Computed values

Na2TiMoO6 (P4/mmm, tetragonal) was studied in PBEsol, where its volume equals 11.4 Å³/atom.
Within r²SCAN+D3(BJ)-ATM, B3 AlP is found to have a calculated smallest direct gap of 3.998 eV. Measurements on it find a smallest direct gap of 3.62 eV (experimental value from Madelung's handbook).
WCrO6 (Cmm2) was studied in LAK, where its mean electron mass equals 1.16 m_e.
GaAlN2 (P3m1) (-3.6% biaxial strain in the (0001) plane) was studied in PET-OMat-S (machine-learned potential), where its volume equals 10.6 Å³/atom.
Within PBE, VOF (P21/c) (remark: doubtful: it includes the strain energy of another functional's geometry) is found to have an energy relative to the R-3 structure of -30.46 meV/atom.
Pb$_{2}$ZrHfO$_{6}$ (Pmm2) was studied in r2SCAN, where its mean electron mass equals 0.33 m_e.
Within PET-MAD-S 1.6 (machine-learned potential), Ti$_{2}$TaNbN$_{4}$ (P2/m) (+2.4% shear strain between [001] and [010]) is found to have an energy relative to the unstrained cell of 2.446 meV/atom and a shear stress of 3.239 GPa.
Within PBEsol, MgZn$_{2}$O$_{3}$ (C2/m) is found to have a calculated band gap of 1.54 eV. Experimentally, MgZn2O3 (alloy, P63mc) has a band gap of 3.99 eV (film, optical transmission).
cubic K$_{2}$SeBr$_{6}$ was studied in PBE (remark: doubtful), where its hole mass (harmonic mean over directions) equals 1.163 m_e.
Within PBE, HfZr$_{2}$V$_{2}$N$_{5}$ (R$\bar{3}$m) (+4.5% biaxial strain in the (11-20) plane, other dimensions held) is found to have a density of states within about 0.2 eV of the Fermi level of 0.575 states/eV per atom.
cubic LaH$_{2}$ was studied in PBE, where its lattice constant a equals 5.660 Å, its density equals 5.163 g/cm³ and its mean distance to the nearest neighbour equals 2.451 Å. As measured, it has a = 5.663 Å (cubic, 0 K) and a density of 5.14 g/cm³ (fcc).
Within PBEsol, SnSi7 (Cm) is found to have a volume of 21.6 Å³/atom.
InGaAl2O6 (R3) (+1.5% axial strain in the [11-20] direction) was studied in HSE06@PBE, where its calculated smallest direct gap equals 4.422 eV.
Lu$_{4}$ScGaAl$_{2}$O$_{12}$ (R3) was studied in BLYP, where its calculated band gap equals 4.04 eV.
MgSiO3 (R32) was studied in MACE-MPA-0 (machine-learned potential), where its lowest optical phonon at the zone centre (negative if imaginary) equals 203.8 cm⁻¹.
WS$_{3}$ (Cmcm) was studied in r²SCAN+rVV10, where its calculated smallest direct gap equals 0.573 eV.
β-NaS was studied in PBEsol, where its calculated band gap equals 1.18 eV.
Sc$_{2}$ZnSi (P4/mmm) (at 6 GPa) was studied in r2SCAN, where its density of states within about 0.2 eV of the Fermi level equals 0.554 states/eV per atom and its mean Fermi velocity equals 3.231 10⁵ m/s.
Mg$_{2}$Cd$_{4}$HgSe$_{7}$ (R3m) was studied in PBEsol, where its hole mass (harmonic mean over directions) equals 0.149 m_e.
A sheet of HgGeTe2 was studied in HSE06, where its calculated smallest direct gap equals 0.335 eV.
AuAlTeSe (Pmm2) (at 2 GPa) was studied in PBE+D3(BJ), where its volume equals 22.5 Å³/atom.
Within PBEsol, fluorite-type Al$_{2}$Cu (Fm$\bar{3}$m) (-3% biaxial strain in the (001) plane, other dimensions held) (remark: doubtful) is found to have a mean in-plane stress, positive in tension of -8.506 GPa.
A 2D form of CrAsS$_{4}$ was studied in LDA+U (remark: not the ground state), where its largest spin moment on one atom equals 3.091 μB.
Within PBEsol, a 2D form of CrBr$_{3}$ is found to have a lattice constant a of 6.292 Å, a mean distance to the nearest neighbour of 2.479 Å and a height between the outermost atoms of 2.838 Å.
rutile-type ZrO2 (P42/mnm) (-0.75% biaxial strain in the (001) plane) was studied in PBEsol, where its lattice constant a equals 4.817 Å, its lattice constant c equals 3.259 Å, its density equals 5.410 g/cm³, its mean distance to the nearest neighbour equals 2.084 Å, its shortest distance from Zr to its first shell of neighbours equals 2.084 Å and its longest distance from Zr to its first shell of neighbours equals 2.099 Å. In experiments on unstrained ZrO2 (phase not stated), the density is 6000 kg/m³, or 6 g/cm³ (engineering ceramic).
Pt$_{4}$AgCuIn$_{2}$ (P4/mmm) was studied in r2SCAN (remark: doubtful: it includes the strain energy of another functional's geometry), where its energy of formation equals -0.38 eV/atom.
Ga3PAs2 (P3m1) (P3m1 order with 33% unlike pairs) was studied in PBE+SOC, where its calculated smallest direct gap equals 0.669 eV.
Within MACE-MPA-0 (machine-learned potential), ScBiO$_{2}$Se (I4mm) (remark: without LO-TO splitting) is found to have a top optical phonon of 486 cm-1.
Ru$_{3}$Co$_{2}$Al$_{5}$ (P2/m) was studied in PBE, where its lattice constant a equals 6.580 Å, its lattice constant b equals 2.964 Å, its lattice constant c equals 6.587 Å, its density equals 7.187 g/cm³, its mean distance to the nearest neighbour equals 2.526 Å and its β of the conventional cell equals 90.05 °.
Within r2SCAN, hcp Co (P6$_{3}$/mmc) is found to have a lowest optical phonon at the zone centre (negative if imaginary) of -260.4 cm⁻¹.
A 2D form of VS$_{2}$ was studied in PW91, where its calculated band gap equals 0.00 eV.
ZrWO5 (Pm) (-3% biaxial strain in the (100) plane) was studied in PBEsol, where its mean in-plane stress, positive in tension equals -6.708 GPa.